Computed values

crystal  symmetry  measured  method  result
Y2AsO  #166  -  r2SCAN  L* value 61; a* (CIELAB colour) 4; CIELAB yellow-blue coordinate b* 0.00; C*ab 4
CuAg2Br4  #121  -  r2SCAN+rVV10 shifted to the HSE06 gap  calculated absorption onset relative to the band gap 0.15 eV; photon energy at which the direct absorption coefficient reaches 10 μm⁻¹ 1.71 eV; α at 589 nm (direct transitions only) 15 per μm; maximum theoretical PV efficiency for a 0.5-micrometer-thick absorber (direct absorption only) 27.9 %
GeS  #38  GeS (orthorhombic layered alpha-GeS, Pnma): band gap = 1.56 eV (300 K, optical absorption)  HSE06  calculated band gap 0.00 eV
HfSn2  Fddd  -  r2SCAN  mean atoms-in-molecules (AIM) charge on Hf 1.24 e; mean atoms-in-molecules (AIM) charge on Sn -0.62 e